Simulation summary

According to r2SCAN-L, γ-magnesium silver antimonide has a mean atomic volume of 23.2 Å3/atom. When MgAgSb (I-4c2) is measured, the volume is 22.27 Å³/atom (diffraction).
At the DFT-PBEsol level, NiCuP (F-43m) shows a B<sub>0</sub> of 174 GPa.
At the vdW-DF-cx level, PdPtHfMg (F-43m) (remark: doubtful: it includes the strain energy of another functional's geometry) shows a formation energy from the elements of -0.87 eV/atom.
At the DFT-PBEsol level, Ga<sub>4</sub>InCuSe<sub>8</sub> (P-42m) (remark: without LO-TO splitting) shows a highest-frequency Γ mode without LO–TO splitting of 277 1/cm.
According to PET-MAD-S 1.6 (machine-learned potential), AuCs<sub>2</sub>F (Cmcm) has a formation energy from the elements of -1.56 eV/atom.
According to MACE-MPA-0 (machine-learned potential), In<sub>5</sub>AlNi<sub>2</sub>Ru<sub>4</sub> (I4/mmm) has a lowest zone-center optical phonon frequency (negative if imaginary) of 57.75 1/cm.
At the r2SCAN+D3(BJ) level, ZnBeBr<sub>4</sub> (I222) shows a CBM effective mass of 0.44 m_e.
At the MEAM (force field) level, L12 Pd<sub>3</sub>Ti (-1.5% isotropic strain within the (111) plane) shows a mean atomic volume of 14.7 Å3/atom. When unstrained Pd3Ti (Pm-3m) is measured, the volume is 13.94 Å³/atom (diffraction).
At the PET-MAD-S 1.6 (machine-learned potential) level, CaRaSe<sub>2</sub> (R-3m) shows a lowest zone-center optical phonon frequency (negative if imaginary) of 77.65 1/cm.
At the hybrid DFT (HSE06) level, In<sub>2</sub>Ni<sub>2</sub>Sb (P-3m1) shows a B<sub>0</sub> of 101 GPa.
According to r2SCAN-L, ordered Co<sub>2</sub>Si<sub>0.5</sub>Ge<sub>0.5</sub> (P4/mmm) has a density of states within about 0.4 eV of the Fermi energy of 1.518 states/eV per atom.
At the PET-MAD-S 1.6 (machine-learned potential) level, AuAg<sub>3</sub>Ca<sub>4</sub>P<sub>4</sub> (Imm2) shows a mean atomic volume of 20.8 Å3/atom.
At the PBEsol+D3 level, Al<sub>2</sub>ZnSe<sub>3</sub>S (Cm) (remark: doubtful: it includes the strain energy of another functional's geometry) shows an energy of mixing ΔE<sub>mix</sub> (reference states: ZnAl<sub>2</sub>Se<sub>4</sub> and ZnAl<sub>2</sub>S<sub>4</sub>, both in space group P-42m) of 4.911 meV per atom.
According to DFT (r2SCAN), Ta3Cr (P4/mmm) (-1% biaxial strain in the (100) plane) has a unit-cell edge length c of 6.533 Å, a mass density of 15.16 g/cm3, an average nearest-neighbor distance of 2.728 Å, a minimum first-shell distance around Cr of 2.687 Å, a distance from Cr to its farthest first-shell neighbor of 2.687 Å and a strain perpendicular to the (100) plane of 1.286 %.
According to hybrid DFT (HSE06), rock-salt scandium monosulphide (Fm-3m) (-1.5% uniaxial strain parallel to [001]) has a density of states within about 0.2 eV of the Fermi energy of 0.409 states/eV per atom, a mean magnitude of the group velocity on the Fermi surface of 9.301 10⁵ m/s, an elastic strain energy of 3.155 meV per atom and a tension-positive uniaxial stress of -4.009 GPa.
According to DFT (r2SCAN), Al<sub>2</sub>CuRu (Fm-3m) has a resistivity ρ at 300 K of 10.2 μΩ·cm.
According to PBEsol+D3(BJ)-ATM, AgCuMgSiSe<sub>4</sub> (I-4) has a longitudinal wave speed c<sub>L</sub> in a polycrystal of 4.266 km/s, a transverse acoustic velocity v<sub>T</sub> in polycrystalline form of 1.886 km/s and a θ<sub>D</sub>^el of 225.1 K.
At the MS-B86bl level, Ir<sub>7</sub>Ti (Fm-3m) shows a density of states within about 0.2 eV of the Fermi energy of 0.575 states/eV per atom.
According to HSEsol, SnNiZr<sub>4</sub> (I422) has a density of states within about 0.2 eV of the Fermi energy of 0.899 states/eV per atom.
According to DFT-PBEsol, Cs<sub>3</sub>SeO<sub>4</sub>H (P-43m) has a mean atomic volume of 24.7 Å3/atom.
At the MACE-MPA-0+D3(BJ) (machine-learned potential) level, Al<sub>4</sub>Se<sub>4</sub>BrClI<sub>2</sub> (P1) (fixed Al<sub>4</sub>Te<sub>4</sub>BrClI<sub>2</sub> cell) shows a lowest zone-center optical phonon frequency (negative if imaginary) of 24.50 1/cm.
At the DFT-PBEsol level, RuFeCaGe<sub>2</sub> (I-4m2) shows a magnetic moment per atom of 0.36 μ_B/atom.
At the HSE12s level, ZrSc<sub>2</sub>N<sub>3</sub> (Immm) (-1.5% strain along [010], no Poisson relaxation) shows a density of states within about 0.2 eV of the Fermi energy of 0.156 states/eV per atom, an elastic strain energy of 4.272 meV per atom and a tension-positive uniaxial stress of -8.231 GPa.
At the DFT-PBEsol level, CuPSe (Pmn21) shows a mean atomic volume of 17.0 Å3/atom.
According to PET-OMAD-S (machine-learned potential), RhAl3 (C2/c) (remark: without LO-TO splitting) has a highest-frequency Γ mode without LO–TO splitting of 409 1/cm.
According to HSEsol, trirutile zinc tantalate has a calculated energy gap of 4.35 eV. As measured, ZnTa2O6 (Pbcn) has a band gap of 4.36 eV.
According to DFT-PBEsol, HgCd<sub>2</sub>Mg<sub>2</sub>Te<sub>5</sub> (Imm2) has a mean atomic volume of 33.9 Å3/atom.
According to DFT (LDA), SnSc<sub>2</sub>As (R-3m) has a lowest zone-center optical phonon frequency (negative if imaginary) of 109.6 1/cm.
According to SCAN, ZnMgSrSi<sub>2</sub> (I-4m2) has a density of states within about 0.2 eV of the Fermi energy of 0.188 states/eV per atom.
At the DFT (r2SCAN) level, Zn₃SeTeS (Cc) shows a B<sub>0</sub> of 63 GPa.
At the DD-r2SCANH level, SnPbSc<sub>2</sub>O<sub>6</sub> (R3) (+3% isotropic strain within the (0001) plane) shows a calculated energy gap of 4.01 eV.
According to DFT-PBEsol, Al<sub>3</sub>As<sub>2</sub>Bi (Imm2) (fixed Al<sub>3</sub>As<sub>2</sub>Sb cell) has a lowest zone-center optical phonon frequency (negative if imaginary) of 49.13 1/cm.